Simulation summary

[G₀W₀@r²SCAN (with r²SCAN's spin-orbit coupling added)] PbTi2O6 (space group Pbcn): computed lowest direct G₀W₀ quasiparticle gap including SOC = 3.36 eV, computed minimum direct gap minus fundamental gap from G0W0 with spin-orbit coupling = 0.11 eV
[r2SCAN meta-GGA] monoclinic Ca2NdTaO6 (space group P2_1): heat of formation = -3.43 eV atom⁻¹
[r²SCAN, with independent particles] pyrite-type silicon diphosphide (space group Pa-3), gap: HSE06: thickness needed to block 193 nm light to OD 3 = 31 nm, optical constant n of the film at a wavelength of 193 nm = 1.45, imaginary refractive index k of the film at 193 nm = 3.41
[r2SCAN meta-GGA] orthorhombic Mg2VN3 (space group Cmc2_1): phonon thermal conductivity κ_ph in the direction where it is highest, from the Boltzmann equation with r2SCAN at 300 K = 37.64 W/m·K
[r2SCAN meta-GGA] B1 terbium monotelluride: heat of formation = -1.55 eV atom⁻¹ [experimental value: formation enthalpy = -340 kJ/mol, or -1.762 eV/atom (powder, 298 K, EMF of concentration cells)]
[r2SCAN meta-GGA] tetragonal Ag2MgSiS4 (space group I-42m): incompressibility = 64 GPa
[HSE06 hybrid DFT] monoclinic magnesium tungstate: computed E_g (direct) = 4.94 eV, computed E_gap with SO coupling = 4.86 eV [experimental value: band gap = 4.06 eV (wolframite, monoclinic)]
[AMSET in r²SCAN with spin-orbit coupling] orthorhombic barium disilicide, temperature: 300, carriers: electrons, doping: 19: AMSET-calculated electron mobility μ_e at 300 K = 34 cm2/V·s, S (AMSET, n_e = 10¹⁹ cm⁻³, T = 300 K) = -288 uV/K, n-type PF_max at 300 K calculated with AMSET = 12.8 μW/(cm K²) [experimental value: BaSi2 (Pnma): electron mobility = 816 cm²/(V s) (film, 250 nm, 5e+15 carriers per cm³, 300 K, Hall mobility, van der Pauw Hall effect)]
[r²SCAN+rVV10] cubic Er3Au3Sb4 (space group I-43d): modulus of elasticity in shear = 47 GPa, Young's modulus E = 120 GPa
[derived from Berry phases for the Born charges (r²SCAN+U)] orthorhombic Zn2VO4 (space group Imma): maximum principal value of the vanadium Born effective charge tensor = 6.17 e
[r²SCAN+rVV10] Sr2Ni (space group C2/m) (remark: the magnetic order is undecided): maximum atomic magnetic moment μ_max = 0.37 μB, magnetisation μ_0M = 0.00 T, absolute value of the spin polarization at E_F = 0.00 %, energy gain of the FM state over the most stable alternative spin configuration = -1 meV per magnetic atom
[r2SCAN meta-GGA] quadruple perovskite TmCu3Mn4O12 (space group Im-3): heat of formation = -1.93 eV atom⁻¹
[GGA-PBEsol] WC-type ZrSe: net spin moment = 0.00 Bohr magnetons per atom
[the Boltzmann equation for a metal (r²SCAN, scaled by Ziman's formula, with PBEsol's spin-orbit correction)] orthorhombic TiNiIr2 (space group Cmmm), spin-orbit: if heavy: electrical resistivity due to phonon scattering at 77 K in the Ziman approximation, using r2SCAN with any correction for spin-orbit interaction = 3.38 micro-ohm cm
[r²SCAN, from the optical spectrum] tetragonal ZrTa2N (space group P4/nmm): Drude plasma frequency = 4.65 eV
[r²SCAN+rVV10] tetragonal KBaAg2Te4 (space group I4mm): heat of formation = -0.87 eV atom⁻¹
[Boltzmann equation in the hybrid HSE06+D3] monoclinic Ge3AsP2 (space group C2/m), temperature: 300 (remark: relaxed again to an a axis 7% shorter than its try's): mean phonon thermal conductivity at 300 K from Boltzmann transport with the HSE06 hybrid functional = 18.36 W/m·K, phonon thermal conductivity κ_ph in the direction where it is lowest, from the Boltzmann equation with HSE06 at 300 K = 4.94 W/m·K, ratio of κ_L along the most conductive direction to that along the least conductive at 300 K (Boltzmann transport, HSE06) = 6.64, phonon ⟨Γ/ω⟩ at 300 K (HSE06, BTE) = 0.33 %, coherence (tunnelling) conductivity normalised to total κ_L at 300 K (HSE06 + BTE) = 0.33 %
[Boltzmann equation in PET-MAD, on a structure that the potential relaxed and DFT didn't, with Mg's mass set to 112.4] cubic magnesium telluride (space group F-43m), temperature: 300, mass of: Mg, mass: 112.4: off-diagonal share of the phonon thermal conductivity at 300 K (BTE, machine-learned force field, mass of one atomic species changed) = 1.11 %, MLP-BTE ratio of four-phonon to total scattering for heat-conducting modes at T = 300 K, with the mass of one atomic species altered = 19.6 %, phonon MFP at 50% κ_L accumulation at 300 K from the MLIP-based BTE with the atomic mass of one element modified = 115.4 nm, a-axis lattice thermal conductivity at 300 K (BTE, machine-learned potential, atomic mass of one element modified) = 9.57 W/m·K, lattice thermal conductivity along the b axis at 300 K from the Boltzmann transport equation using a machine-learning potential with the atomic mass of one element changed = 9.57 W/m·K, MLIP-based κ_ph parallel to c at 300 K from the Peierls–Boltzmann equation, with one element assigned a different atomic mass = 9.57 W/m·K
[r2SCAN meta-GGA] Hf3Zn3N (space group Fd-3m): modulus of elasticity in shear = 95 GPa, Young's modulus E = 235 GPa
[Meep, on r²SCAN with the gap of HSE06] trigonal Mn4Ta2O9 (space group P-3c1): wire-grid polarizer extinction ratio at 248 nm = 17.8 dB, transmittance of the wire-grid polariser at a wavelength of 248 nm = 56 %
[r²SCAN+rVV10] BiScTe3 (space group R3m): computed difference between the minimum direct gap and the fundamental band gap of the freestanding monolayer = 0.01 eV, ionisation energy of a free-standing layer = 5.60 eV, work function difference ΔΦ between the two faces of a free-standing layer = 1.19 eV, computed bandgap difference ΔE_g (isolated layer minus bulk crystal) = 0.57 eV, isolated-layer net areal moment density m/A = 0 μB per nm²
[r2SCAN meta-GGA] (110) monoclinic In2V2O7 surface (space group C2/m): surface formation energy = 0.88 J/m^2
[r²SCAN+rVV10] hexagonal Cu3Nb7O19 (space group P6_3/m): heat of formation = -2.53 eV atom⁻¹
[phonons alone in PBEsol, at 300 K] orthorhombic TiNb4Mo3 (space group Pmmm): electron mean free path λ (300 K) = 5.2 nm
[r2SCAN meta-GGA] triclinic Zr3V4Fe2 (space group P-1): modulus of elasticity in shear = 47 GPa, Young's modulus E = 124 GPa
[r²SCAN+rVV10] La2ReO5 (space group I4/m): net spin moment = 0.00 Bohr magnetons per atom
[r²SCAN+D4] (0001) rhombohedral Bi4Te3Se3 surface (space group R3m): surface formation energy = 0.13 J/m^2
[r2SCAN meta-GGA] double perovskite Nd2ZnIrO6 (remark: 4f moments left out): net spin moment = 0.00 Bohr magnetons per atom
[HSE06+D3] ScInS3 (space group Cmc21): isotopically pure mean κ_L at 300 K (HSE06, BTE) = 5.56 W/m·K
[r²SCAN+rVV10] (103) tetragonal MgCd2ZnTe4 surface (space group I-4): surface formation energy = 0.55 J/m^2
[r²SCAN, with HSE06's ε∞] Ca2InRuO6 (space group C2/m): static dielectric constant ε_0 = 26.2
[HSE06 hybrid DFT] monoclinic YMoN3 (space group C2/c): volume = 15.0 Å3/atom